Computed values

With PBE+U, we obtain for BaCr2V2O8 [P1] a net magnetic moment μ of 0.61 μB/atom.
With WC, we obtain for PbTi2SnO6 [P4/mmm] a directionally averaged hole effective mass (harmonic mean) of 0.386 m_e.
With PET-MAD-S 1.6 (machine-learned potential), we obtain for quartz (SiO2) [P3221, no. 154] a volume of 12.6 Å³/atom. In the lab, it shows a volume of 12.57 Å³/atom (diffraction).
With r2SCAN+D3(BJ), we obtain for YSc2InN4 [I-4m2] a lowest zone-centre optic mode frequency (negative when imaginary) of 148.2 cm⁻¹.
With PBE, we obtain for alpha-Ti3Au a computed bandgap of 0.00 eV. In experiments on Ti3Au (A15, Pm-3n), the band gap is 0 eV (a metal, no gap).
With PET-OMat-S (machine-learned potential), we obtain for hexagonal Co5Cu [P-62m, no. 189] a volume of 11.0 Å³/atom.
Calculations on rhombohedral ScNbPTe2 [R3m, no. 160] with optB88-vdW yield a N(E) within ~0.2 eV of E_F of 0.702 states/eV per atom.
With PBEsol, we obtain for cubic Rb4ZrSe4 [P-43m, no. 215] (+2% biaxial strain in the (110) plane) a strain energy of 2.222 meV/atom and an average of the two in-plane principal stresses (tension taken as positive) of 0.488 GPa.
With PBE, we obtain for monoclinic AsAl2BN4 [Pm, no. 6] a formation energy per atom of -0.47 eV per atom.
With LDA, we obtain for ZrPCl [P3m1] (-1.2% biaxial strain in the (0001) plane) a computed minimum direct energy gap of 1.629 eV.
Calculations on orthorhombic YOH [Fddd, no. 70] with MACE-MPA-0 (machine-learned potential) yield a volume of 14.2 Å³/atom.
With rVV10, we obtain for orthorhombic AlB2N3 [Fmm2, no. 42] (remark: without LO-TO splitting) a highest optical phonon frequency at Γ of 1170 cm⁻¹.
Calculations on rhombohedral CdZnTe2 [R3m, no. 160] with Stillinger-Weber (force field) yield a second-order elastic constant C44 of 16.65 GPa, a Poisson's ratio (Hill) of 0.316, a polycrystalline longitudinal elastic wave velocity v_l of 3.613 km s⁻¹, a polycrystalline transverse sound velocity of 1.875 km s⁻¹ and an elastic Debye temperature θ_D of 198.9 K.
Calculations on SnPb3SSe2Te [Fmm2] with PET-OMat-S (machine-learned potential) yield a volume of 30.3 Å³/atom.
Calculations on monoclinic CoNi3Si4 [Pm, no. 6] with PBE yield a formation energy per atom of -0.52 eV per atom.
With MACE-MPA-0 (machine-learned potential), we obtain for orthorhombic CsPbSnBr5 [Fmmm, no. 69] a compression modulus of 10 GPa.
Calculations on monoclinic Li2ZrO3 with HSE06 yield a computed minimum direct energy gap of 5.576 eV. Measurements on it find a smallest direct gap of 5.5 eV (powder, UV-vis diffuse reflectance).
Calculations on an isolated sheet of Zr2HfSnTe8 (-0.8% biaxial strain in its plane) with PBEsol yield a WF of 5.06 eV.
Calculations on TiCoGe [P-62m] (+1.5% biaxial strain in the (0001) plane) with PBE yield a lattice parameter along the a axis of 6.269 Å, a unit-cell parameter c of 3.686 Å, a ρ_calc of 7.125 g/cm³, a mean distance to the closest neighbouring atom of 2.477 Å, a distance from germanium to the closest atom in its first coordination shell of 2.398 Å and a longest center-to-vertex distance in the Ge coordination polyhedron of 2.674 Å. In experiments on unstrained TiCoGe (Fe2P type, P-62m), a = 6.222, c = 3.728 Å.
Calculations on tetragonal KCdI2Br [P4/mmm, no. 123] with PBEsol yield a volume of 37.3 Å³/atom.
Calculations on Pb2LaPS6 [C2/m] with PET-MAD-S 1.6 (machine-learned potential) yield a volume of 24.1 Å³/atom.
Calculations on orthorhombic Nb2Co2CuAg [Pmma, no. 51] (+1.5% shear strain between [100] and [010]) with WC yield a net magnetic moment μ of 0.20 μB/atom.
With PET-MAD-S 1.6 (machine-learned potential), we obtain for PX-phase PbTiO3 (+1% uniaxial strain along [001]) a volume of 14.7 Å³/atom. Measurements on unstrained PbTiO3 (I4/m) find a volume of 14.65 Å³/atom (293 K, diffraction).
With PBEsol, we obtain for CuAu-type InGaAs2 a formation energy per atom of -0.24 eV per atom.
With PET-MAD-S 1.6 (machine-learned potential), we obtain for RbLiNb2Se6 [R32] (remark: without LO-TO splitting) a highest optical phonon frequency at Γ of 268 cm⁻¹.
With PET-OMat-S (machine-learned potential), we obtain for Hf2CN [Imma] a formation energy per atom of -1.47 eV per atom.
Calculations on tetragonal Zn3Pb5O8 [P4mm, no. 99] with MACE-MPA-0+D3(BJ) (machine-learned potential) yield a lowest zone-centre optic mode frequency (negative when imaginary) of -134.9 cm⁻¹.
With PBE, we obtain for rutile GeO2 [P42/mnm, no. 136] (+2% biaxial strain in the (001) plane) a computed minimum direct energy gap of 1.223 eV. As measured, unstrained GeO2 (rutile, P42/mnm) has a band gap of 4.68 eV (10 K, optical absorption).
With rigid-ion Morse (force field), we obtain for triclinic SnSi3O8 [P1, no. 1] (remark: doubtful: it relaxed to a cell whose proportions differ from the given one's by over 8%; without LO-TO splitting) a highest optical phonon frequency at Γ of 1059 cm⁻¹.
With CHGNet 0.3.0 (machine-learned potential), we obtain for orthorhombic AgLiTa2O6 [Cmmm, no. 65] (at 4 GPa) a volume of 11.8 Å³/atom.
Calculations on rhombohedral NaLiNb2O6 [R3, no. 146] (at 8 GPa) with vdW-DF-C09 yield a computed minimum direct energy gap of 3.137 eV.
With HSE06@PBE, we obtain for monoclinic LiNbO3 [C2/m, no. 12] a computed minimum direct energy gap of 5.638 eV. Experiment gives LiNbO3 (R3c) a smallest direct gap of 3.9 eV (single crystal, 298 K, direct transition).